DFT results

Formula	Space group	Case	Functional	Remark	Result	experiment
wolframite-type ScTaO4	-	uniaxial strain ∥ [010]: -1.2%	TM	-	calculated smallest direct gap 4.251 eV	-
MoO3	Cmcm, No. 63	-	ωB97X	-	calculated smallest direct gap 6.778 eV	MoO3 (orthorhombic alpha-MoO3, Pnma): smallest direct gap 3.2 eV (nanostructure, diffuse reflectance spectroscopy)
C31H19N3	Cc, No. 9	(001) in-plane biaxial strain of -1.5%, no out-of-plane cell relaxation	r2SCAN+D3(BJ)	doubtful: the cell isn't fully relaxed	calculated smallest direct gap 2.499 eV	-
C2H16Ga9N	P21, No. 4	-	HSE06+D3(BJ)	-	calculated smallest direct gap 2.437 eV	-
KTlCdSiS4	I222, No. 23	-	HSE06	-	calculated smallest direct gap 3.839 eV	-
HfZr2GeO8	I4/mmm, No. 139	-	evGW0@r2SCAN	-	calculated smallest direct gap 0.915 eV; median optical transition energy 9.089 eV	-
MgBeZn2S4	I-42m, No. 121	-	rSCAN	-	calculated smallest direct gap 3.510 eV	-
ScAgSe2	C2/m, No. 12	-	PBEsol	-	calculated smallest direct gap 0.965 eV	-
Sr2HfPtO6	Fm-3m, No. 225	pressurized to 10 GPa	LDA	-	calculated smallest direct gap 2.146 eV	-
Cs2Sn2STe2	C2/m, No. 12	-	r2SCAN	-	calculated smallest direct gap 0.815 eV	-
V2Mn3CoSn2	R3m, No. 160	-	HSE12s	doubtful	calculated smallest direct gap 1.172 eV	-
S	Cmcm, No. 63	pressurized to 6 GPa	r2SCAN+D3(BJ)	-	calculated smallest direct gap 1.087 eV	-
ordered GaSb0.25As0.75	Cm, No. 8	uniaxial strain ∥ [001]: +3%	HSE06	-	calculated smallest direct gap 0.289 eV; E(ε) − E(0) 7.757 meV per atom; σ_uniaxial (tensile > 0) 3.487 GPa	GaSb0.25As0.75 (alloy, F-43m): band gap 1.08 eV (film, 300 K, photoemission)
ZnO	P3m1, No. 156	under biaxial strain of +1.2% in the (0001) plane	r2SCAN	-	calculated smallest direct gap 1.181 eV	unstrained ZnO (P63mc): band gap 3.3 eV (298 K)
Bi3SbSe2Te4	Pm, No. 6	under biaxial strain of -1% in the (010) plane	HSE06+D3	-	calculated smallest direct gap 0.500 eV	-
C15Bi2O15W3	P-1, No. 2	pressurized to 1.5 GPa	rVV10	-	calculated smallest direct gap 1.840 eV	-
Sr4PBiS	I4mm	at 2 GPa	HSE06	-	calculated smallest direct gap 1.198 eV; hole effective mass (harmonic mean over directions) 0.508 m_0	-
RuO4	C2/c, No. 15	uniaxial strain ∥ [100]: +1.5%	GLLB-SC	-	calculated smallest direct gap 3.897 eV	-
InBAl2N4	P3m1	-	HSE06	-	calculated smallest direct gap 2.268 eV	-
ordered Sc0.5In0.25Al0.25N	Cm, No. 8	-	PBEsol	-	calculated smallest direct gap 1.531 eV	-
ordered Ba0.5Sr0.5Tl2O2	P2/m, No. 10	-	r2SCAN	-	calculated smallest direct gap 1.909 eV	-
Li4CuBr5	R3m, No. 160	uniaxial strain ∥ [11-20]: +2%	mTASK	-	calculated smallest direct gap 3.053 eV	-
C26H10N4	P-1, No. 2	pressurized to 6 GPa	rVV10	doubtful: the cell isn't fully relaxed	calculated smallest direct gap 0.368 eV	-
Cs2RbKCd4P4	C2/m	+2% biaxial strain in the (010) plane, other dimensions held	HSE06	-	calculated smallest direct gap 0.843 eV	-
Na2BaSiSe4	I-42m, No. 121	-	HSE06	-	calculated smallest direct gap 3.224 eV	-
C6H16B2Cl4N2	P-1, No. 2	(001) in-plane biaxial strain of +4.5%, no out-of-plane cell relaxation	HSE06+D3	-	calculated smallest direct gap 7.341 eV	-
NaAlW2O8	P-3m1, No. 164	constrained to the InAlW2O8 lattice	PBEsol0	-	calculated smallest direct gap 6.766 eV; median optical transition energy 10.95 eV	-
Ag2CdCa3Ga2S8	P1	at 8 GPa	HSE06	-	calculated smallest direct gap 3.050 eV	-
InGa5Te3Se3	Cm, No. 8	under biaxial strain of +0.5% in the (001) plane	HSE06+D3(BJ)	-	calculated smallest direct gap 1.710 eV	-
AsSI	P-1, No. 2	-	DD-r2SCANH	-	calculated smallest direct gap 2.231 eV	-
PbB2Te4	I422, No. 97	-	PBEsol	-	calculated smallest direct gap 1.042 eV	-
C18H10F6	P-1, No. 2	pressurized to 4 GPa	LDA	-	calculated smallest direct gap 1.042 eV	-